SrCeN2 (R-3m): theory against experiment

Lattice constant c
- expt.: 17.958 Å (diffraction)
- calculated, HSE06: 17.91 Å
- calculated, r2SCAN: 17.95 Å
- calculated, PBEsol: 17.76 Å

Lattice constant a
- expt.: 3.622 Å (diffraction)
- calculated, PBEsol: 3.616 Å
- calculated, r2SCAN: 3.638 Å
- calculated, HSE06: 3.608 Å

Volume
- expt.: 17.00 Å³/atom (diffraction)
- calculated, r2SCAN: 17.14 Å³/atom
- calculated, PBEsol: 16.76 Å³/atom
- calculated, MACE-MPA-0+D3(BJ) (machine-learned potential): 17.01 Å³/atom
- calculated, r²SCAN+rVV10: 16.98 Å³/atom
- calculated, PBE: 17.35 Å³/atom
- calculated, HSE06: 16.81 Å³/atom
- calculated, r²SCAN+D3(BJ): 16.95 Å³/atom
- calculated, PET-OMat-S+D3(BJ) (machine-learned potential): 16.94 Å³/atom